Calculated properties

Formula & Space group & expt. & Theory & Calculated bandgap energy [eV] \\
\hline
Be$_{8}$Si$_{8}$Sb$_{15}$P & C2 & - & HSEsol & 0.85 \\
HgCo$_{2}$Gd$_{2}$ & Cmmm & - & r2SCAN meta-GGA & 0.00 \\
Ta$_{4}$Sr$_{5}$O$_{15}$ & P$\bar{3}$c1 & Ta4Sr5O15 (P-3m1): band gap 4.75 eV (powder) & HSE06 hybrid DFT & 4.93 \\
TaTiKO$_{5}$ & Pnma & - & HSE06 hybrid DFT & 4.77 \\
PdK$_{2}$S$_{2}$ & Immm & - & HSE06 hybrid DFT & 2.23 \\
CsCu2Sc3Te6 & C2/m & - & r2SCAN+rVV10 & 0.20 \\
YRbO$_{2}$ & R$\bar{3}$m & - & HSE06 hybrid DFT & 5.17 \\
silicon(II) sulfide (SiS) & Cmc2$_{1}$ & - & HSE06 hybrid DFT & 0.83 \\
In$_{2}$SrSe$_{4}$ & Fddd & - & HSE06 hybrid DFT & 2.55 \\
BeCa$_{2}$AsP & C2/m & - & r2SCAN+rVV10 & 0.98 \\
InBiTe & C2/m & - & r2SCAN+rVV10 & 0.38 \\
Cu$_{2}$CaSiSe$_{4}$ & Pmn2$_{1}$ & - & HSE06 hybrid DFT & 2.44 \\